Calculated properties

| crystal | space group | theory | remark | result | lab value |
|---|---|---|---|---|---|
| Sc2IrAu | P4/mmm | r²SCAN | - | resistivity–mean free path product along the worst axis 16.3 ×10⁻¹⁶ Ω m² | - |
| NaNb3Te4O16 | P21/m | r²SCAN | - | convex hull distance ΔE_hull 0.0 meV atom⁻¹; cohesive energy (E_coh) 5.08 eV per atom; density 5.19 g cm⁻³; formation energy with SOC -1.952 eV per atom | - |
| CrMnInC | P-3m1 | r²SCAN | - | ω_p 3.10 eV; Fermi velocity v_F (rms) 3.97 ×10⁵ m/s; resistivity–mean free path product (ρλ) 24.8 ×10⁻¹⁶ Ω m²; minimum unscreened plasma frequency 1.05 eV; maximum plasma frequency 3.72 eV; ρ_0λ along the best axis 17.1 ×10⁻¹⁶ Ω m² | - |
| IrPd | Pmmn | r²SCAN | - | resistivity–mean free path product along the worst axis 8.20 ×10⁻¹⁶ Ω m² | - |
| zinc-blende CoO | - | r²SCAN+U | - | calculated band gap 1.47 eV | - |
| BaCoS2 | P2_1/m | r²SCAN | - | electron DOS mass m_de 3.6 m_0; 300 K effective density of conduction-band states N_C 1.7e+20 per cm³; separation between the lowest conduction band and the next one of the same spin 0.10 eV; effective mass (holes) 2.7 m_0; m_dh* 3.8 m_0; effective density of states for holes at room temperature 1.8e+20 per cm³ | - |
| K2Fe(PO4)2 | P-3 | r²SCAN+U shifted to the HSE06 gap | - | refractive index extrapolated to infinite wavelength 3.23; ε_inf 10.4; n(589 nm) 1.96; double refraction at long wavelengths 2.433; 589 nm birefringence 1.098; energy at which direct absorption first reaches 1 per micrometre 0.50 eV | - |
| La2ScAu3Ge4 | P-4m2 | r²SCAN | - | calculated band gap 0.00 eV | - |
| TaTcS4 | Pm | r²SCAN+SOC | - | r2SCAN band gap with spin-orbit coupling 0.44 eV | - |
| Zr2Co2Ag | P4/mbm | r²SCAN | metallic, and in good metals electrons carry most of the heat | B/G 2.27; speed of longitudinal sound waves 5.00 km/s; sound velocity v_T (shear mode) 2.63 km/s; v_m 2.94 km/s; Θ_D 343 K; minimum phonon thermal conductivity 0.87 W/mK | - |
| Ba6CuAg | P-31c | r²SCAN | metallic, and in good metals electrons carry most of the heat | κ_e (Wiedemann–Franz, 300 K) 4.4 W/mK; B/G 1.78; speed of longitudinal sound waves 2.23 km/s; sound velocity v_T (shear mode) 1.26 km/s; v_m 1.40 km/s; Θ_D 111 K; minimum phonon thermal conductivity 0.19 W/mK | - |
| TiRhPtZn | I-4m2 | r²SCAN | - | wavelength of the reflectance dip 450 nm; reflectance at the dip 50 % | - |
| Ba4Bi2O | I4mm | HSE06+SOC | - | m_h* in the heaviest direction 2.2 m_0; m_dh* 0.27 m_0; effective density of states for holes at room temperature 3.5e+18 per cm³ | - |
| Li3Pd2Ga3 | R3m | r²SCAN | - | ω_p 6.84 eV; Fermi velocity v_F (rms) 9.02 ×10⁵ m/s; resistivity–mean free path product (ρλ) 10.2 ×10⁻¹⁶ Ω m²; minimum unscreened plasma frequency 6.22 eV; maximum plasma frequency 7.13 eV; ρ_0λ along the best axis 9.24 ×10⁻¹⁶ Ω m² | - |
| Ba2RuIrGa6 | Fm-3m | r²SCAN | - | unscreened plasma energy of the conduction electrons 2.38 eV; lowest-energy plasmon 12.68 eV; fraction of incident sunlight absorbed by an opaque specimen 56 %; luminous transmittance T_lum for a 10 nm thin film 27 %; absorptive part ε_2 of the interband dielectric function averaged from 800 to 2500 nm 14 | - |
| MgIn2SnBr6 | R3 | r²SCAN+rVV10 shifted to the HSE06 gap | - | ordinary refractive index at 589 nm 2.35; refractive index n_c at 589 nm 2.28 | - |
| Nb2W3B2 | C2/m | r²SCAN | - | imaginary part of the dielectric constant due to interband transitions at 3 eV 20; imaginary part of the dielectric constant due to interband transitions at 5 eV 16 | - |
| Pd3Au3Zn2 | P-62m | r²SCAN | - | formation energy from the elements -0.32 eV per atom | - |
| Rh3Se2 | C2/c | r²SCAN | - | unscreened plasma energy of the conduction electrons 2.52 eV; lowest bare plasma energy over all polarisations 2.29 eV; lowest-energy plasmon 21.53 eV; fraction of incident sunlight absorbed by an opaque specimen 41 %; luminous transmittance T_lum for a 10 nm thin film 17 %; energy width ΔE of the hyperbolic window 0.00 eV | - |
| Zn2P2S6 | P-1 | r²SCAN+rVV10 | - | calculated band gap 3.07 eV | Zn2P2S6 (C2/m): band gap 3.5 eV |
| Sr2IrAuN | P4/mmm | r²SCAN | - | PDOS(E_F) of strontium 4d orbitals per eV per atom of Sr 0.44; PDOS(E_F) of iridium 5d orbitals per eV per atom of Ir 0.35; PDOS(E_F) of gold 5d orbitals per eV per atom of Au 0.031; PDOS(E_F) of nitrogen 2p orbitals per eV per atom of N 0.18 | - |
| LaPtSn | P-62m | r²SCAN | - | incompressibility 101 GPa | - |
| YRhZnGe2 | I-4m2 | HSE06 | - | calculated band gap 0.00 eV | - |
| C8H13Cl2N5O4Zn | P-1 | r²SCAN+rVV10 | - | d_NN(O–H) 0.97 Å; d_NN(N–H) 1.01 Å; d_NN(C–H) 1.08 Å; d_NN(C–O) 1.25 Å; d_NN(C–N) 1.31 Å; d_NN(Zn–O) 1.99 Å | - |
| LaPdAl2Ge | I4mm | r²SCAN | - | elastic stiffness constant C11 153 GPa; elastic stiffness constant C12 61.4 GPa; elastic stiffness constant C13 67.1 GPa; elastic stiffness constant C33 158 GPa; elastic stiffness constant C44 59.8 GPa; elastic stiffness constant C66 62.1 GPa | - |
| K2Y4Cu4S9 | C2/m | r²SCAN | - | convex hull distance ΔE_hull 4 meV atom⁻¹; cohesive energy (E_coh) 4.83 eV per atom; density 4.02 g cm⁻³ | - |
| MgGaSi | Pnma | r²SCAN | - | unscreened plasma energy of the conduction electrons 5.88 eV; lowest bare plasma energy over all polarisations 3.60 eV; lowest-energy plasmon 14.69 eV; plasmonic FOM (−Re ε/Im ε) at 633 nm 0.29; fraction of incident sunlight absorbed by an opaque specimen 32 %; luminous transmittance T_lum for a 10 nm thin film 16 % | - |
| Ta2NbZn | P4/mmm | r²SCAN | - | resistivity–mean free path product along the worst axis 10.6 ×10⁻¹⁶ Ω m² | - |
| CaBeB14 | Imma | r²SCAN shifted to the HSE06 gap | - | calculated blueshift of the absorption onset from the bandgap 1.35 eV; energy at which direct absorption first reaches 10 per micrometre 3.33 eV; direct-transition absorption coefficient α(589 nm) 0.0082 per μm; theoretical maximum power conversion efficiency of a 0.5 μm thick solar cell from direct absorption 4.3 % | - |
| TbRuSi | Pnma | r²SCAN | - | unscreened plasma energy of the conduction electrons 2.86 eV; lowest bare plasma energy over all polarisations 2.01 eV; lowest-energy plasmon 17.58 eV; fraction of incident sunlight absorbed by an opaque specimen 49 %; luminous transmittance T_lum for a 10 nm thin film 28 %; energy width ΔE of the hyperbolic window 0.00 eV | - |
| TiPt5Si | P4/mmm | r²SCAN | - | avg. Bader vol. (Ti) 8.8 Å3; avg. Bader vol. (Pt) 18.0 Å3; avg. Bader vol. (Si) 7.8 Å3 | - |
| Ca3Ni4In7 | C2/m | r²SCAN | - | mean atomic volume 20.8 Å3/atom | - |